In the lab, unstrained BaSi2 (P-3m1) shows a volume of 25.20 Å³/atom (diffraction). When trigonal BaSi2 in P-3m1 (uniaxial [11-20] strain of +0.8%) is calculated with r2SCAN meta-GGA, the average volume per atom is 25.6 A^3/atom.
We ran r2SCAN+D3(BJ) on ZrMo2S8 in C2/m and found that its average volume per atom is 22.7 A^3/atom.
When monoclinic VWO5 in Cm is calculated with PET-OMat-S (machine-learned potential), the average volume per atom is 13.4 A^3/atom.
We ran SevenNet-0 (machine-learned potential) on rhombohedral CdMn3Se2Te2 in R3m (2 GPa) (remark: not the ground state) and found that its average volume per atom is 28.8 A^3/atom.
We ran DFT (PBEsol) on rhombohedral ScVCr2O6 in R3 (remark: not the ground state) and found that its average volume per atom is 10.1 A^3/atom.
When monoclinic WNb2Ge2Si4 in C2/m (uniaxial [001] strain of +3%) is calculated with DFT (PBEsol), the average volume per atom is 14.8 A^3/atom.
We ran r2SCAN meta-GGA on tetragonal TaNb6 in I4/mmm and found that its average volume per atom is 18.0 A^3/atom.
When cubic ZrPdAuTl in F-43m is calculated with HSE06 hybrid DFT, the average volume per atom is 18.9 A^3/atom.
When orthorhombic Pb3ZnHg2Te6 in Cmmm is calculated with MACE-MPA-0 (machine-learned potential), the average volume per atom is 32.0 A^3/atom.
When monoclinic V7Mo2 in C2/m (+1.5% equibiaxial strain in (100)) is calculated with r2SCAN meta-GGA, the average volume per atom is 14.0 A^3/atom.
In experiments on Ge (Fd-3m), the volume is 22.63 Å³/atom (diffraction). When 2H-Ge is calculated with DFT-LDA, the average volume per atom is 22.7 A^3/atom.
When rhombohedral Hf3O in R32 is calculated with r2SCAN meta-GGA, the average volume per atom is 17.0 A^3/atom.
We ran DFT (PBEsol) on hexagonal EuPd5 in P6/mmm and found that its average volume per atom is 17.7 A^3/atom.
We ran r2SCAN meta-GGA on tetragonal Cr8Co in I4/mmm (uniaxial [100] strain of +1.2%) (remark: doubtful) and found that its average volume per atom is 11.4 A^3/atom.
When cubic VMnFeMg in P-43m is calculated with DFT (PBEsol) (remark: doubtful), the average volume per atom is 12.7 A^3/atom.
When triclinic Mg4TiSnO8 in P-1 (-1% equibiaxial strain in (001)) is calculated with PET-OMat-S (machine-learned potential), the average volume per atom is 12.4 A^3/atom.
We ran DFT (PBEsol) on trigonal PbZn5Se4Te2 in P3m1 and found that its average volume per atom is 26.5 A^3/atom.
When Hf6Co4Cu5Au in Amm2 (at 4 GPa) is calculated with HSE06 hybrid DFT, the average volume per atom is 15.3 A^3/atom.
We ran DFT (PBEsol) on monoclinic In5N3As2 in C2 and found that its average volume per atom is 19.6 A^3/atom.
When hexagonal Ti6CoGa2 in P-62m is calculated with r2SCAN meta-GGA, the average volume per atom is 15.8 A^3/atom.
When orthorhombic Hf4O4TeS3 in Amm2 is calculated with HSE06+D3, the average volume per atom is 16.3 A^3/atom.
When Zr2TiPd2Ni2As4 in Pm is calculated with DFT (PBEsol), the average volume per atom is 16.2 A^3/atom.
We ran MACE-MPA-0 (machine-learned potential) on cubic ScHfCoNi in F-43m and found that its average volume per atom is 15.7 A^3/atom.
When tetragonal Zr8W in I4/mmm is calculated with r2SCAN meta-GGA, the average volume per atom is 22.2 A^3/atom.